SbSO in #139, -2% uniaxial deformation along [110]
functional: AM05
remark: without LO-TO splitting
top zone-centre optical mode: 503 cm-1

TiSnTaSe6 in P3m1, -1% biaxial strain in the (10-10) plane
functional: r2SCAN+D3(BJ)
mean density of states in a window of roughly ±0.2 eV centred on E$_{F}$: 0.323 states/eV per atom
E$_{strained}$ − E$_{unstrained}$: 1.279 meV per atom
mean biaxial stress (tension positive): -0.891 GPa

Ca$_{4}$IrRh$_{3}$Ag$_{2}$ in #8
functional: DFT (r2SCAN)
mean density of states in a window of roughly ±0.4 eV centred on E$_{F}$: 0.643 states/eV per atom
Γ-point frequency of the computational cell's topmost phonon branch: 233.4 cm-1
mixing energy relative to Ca$_{2}$Rh$_{2}$Ag and Ca$_{2}$Ir$_{2}$Ag in the Immm structure: 9.381 meV per atom

Cd2ZnSeTe2 in I-4m2
functional: Stillinger-Weber (force field)
cell volume per atom: 29.9 A^3/atom

LaAlTa$_{2}$O$_{8}$ in #65
functional: hybrid DFT (HSE06)
cell volume per atom: 12.4 A^3/atom

HfV$_{4}$W in #216, in the TiV$_{4}$W lattice
functional: DFT (r2SCAN)
remark: without LO-TO splitting
top zone-centre optical mode: 382 cm-1

Cs$_{2}$TiCl$_{6}$ in #164
functional: DFT (LDA)
cell volume per atom: 26.2 A^3/atom
experiment: Cs2TiCl6 (Fm-3m): volume = 29.64 Å³/atom (diffraction)

TiV4W in F-43m
functional: DFT (LDA)
mean density of states in a window of roughly ±0.2 eV centred on E$_{F}$: 1.412 states/eV per atom

ScCoC$_{2}$ in #38
functional: SevenNet-l3i5 (machine-learned potential)
Hill-averaged shear modulus G$_{H}$: 64.84 GPa
Young's modulus (Voigt–Reuss–Hill average): 170.2 GPa
Voigt-Reuss-Hill Poisson ratio ν$_{VRH}$: 0.313
isotropic aggregate V$_{P}$: 6.903 km s⁻¹
transverse elastic wave velocity in the polycrystal: 3.604 km s⁻¹
Debye temperature derived from elastic moduli: 545.9 K

PdSn in #194
functional: HISS
frequency of the lowest Γ-point optical mode (negative values denote imaginary frequencies): 107.7 cm-1

NiSi$_{2}$P$_{3}$ in #44
functional: DFT-PBEsol
cell volume per atom: 17.0 A^3/atom

TiNiCuSi$_{2}$ in #119
functional: hybrid DFT (HSE06)
frequency of the lowest Γ-point optical mode (negative values denote imaginary frequencies): 155.8 cm-1

TlYTe$_{2}$ in #160
functional: PET-OMat-S (machine-learned potential)
E$_{form}$: -1.07 eV per atom

CuGa$_{3}$As$_{2}$Se$_{2}$ in #115
functional: DFT (r2SCAN)
remark: without LO-TO splitting
top zone-centre optical mode: 277 cm-1

Ga$_{2}$Al$_{2}$N$_{3}$As in #156, pressure: 20 GPa
functional: hybrid DFT (HSE06)
cell volume per atom: 11.9 A^3/atom

full-Heusler Co$_{2}$FeAl, ε = -3.6% along [001], all other strain components zero
functional: DFT (LDA)
magnetic moment per atom: 1.16 μ_B/atom
experiment: unstrained Co2FeAl (Fm-3m): saturation moment per atom = 1.317 μB

B8 AlAs, -1% uniaxial deformation along [0001]
functional: SCAN
cell volume per atom: 17.9 A^3/atom
experiment: unstrained AlAs (F-43m): volume = 22.67 Å³/atom (diffraction)

Ti$_{2}$Ir$_{2}$BiSb in #115
functional: PET-OMAD-S (machine-learned potential)
cell volume per atom: 19.6 A^3/atom

GaVO$_{4}$ in #13, in the GaTaO$_{4}$ lattice
functional: DD-r2SCANH+SOC
theoretical E$_{gap}$: 3.10 eV

Ti$_{2}$Si in #129
functional: rSCAN
mean density of states in a window of roughly ±0.2 eV centred on E$_{F}$: 0.860 states/eV per atom

Cd$_{3}$Zn$_{2}$STe$_{4}$ in #160
functional: PET-OMAD-S+D3(BJ) (machine-learned potential)
incompressibility: 51 GPa

Li$_{3}$TaSe$_{2}$Te$_{2}$ in #35
functional: DFT (r2SCAN)
cell volume per atom: 33.5 A^3/atom

BeSe in P42/mnm, +2% uniaxial strain along [001], other dimensions held
functional: PET-MAD-S 1.6 (machine-learned potential)
frequency of the lowest Γ-point optical mode (negative values denote imaginary frequencies): 51.48 cm-1

KSnFI$_{2}$ in #11
functional: GW (G0W0@r2SCAN)
theoretical E$_{g}$^dir: 4.057 eV

ScTeH in #187
functional: MS2
cell volume per atom: 16.4 A^3/atom

HgGeS in #156
functional: hybrid DFT (HSE06)
theoretical E$_{gap}$: 1.03 eV

AuIn$_{2}$Pd$_{2}$Sb in #166
functional: hybrid DFT (HSE06)
theoretical E$_{gap}$: 0.00 eV

Ta$_{2}$Al$_{3}$Co$_{3}$ in #21
functional: optB86b-vdW
remark: doubtful: it includes the strain energy of another functional's geometry
E$_{form}$: -0.15 eV per atom

A15 V3Ir in Pm-3n, +1.5% uniaxial strain along [001]
functional: hybrid DFT (HSE06)
remark: without LO-TO splitting
top zone-centre optical mode: 327 cm-1

Mg3HgO4 in P3m1
functional: hybrid DFT (HSE06)
theoretical E$_{g}$^dir: 1.452 eV

Na2TeO3 in P321
functional: hybrid DFT (HSE06)
theoretical E$_{g}$^dir: 4.625 eV

Cu$_{2}$GeSSe$_{2}$ in #36, +2.4% (010) biaxial strain, out-of-plane dimension fixed
functional: MACE-MPA-0 (machine-learned potential)
remark: without LO-TO splitting
top zone-centre optical mode: 272 cm-1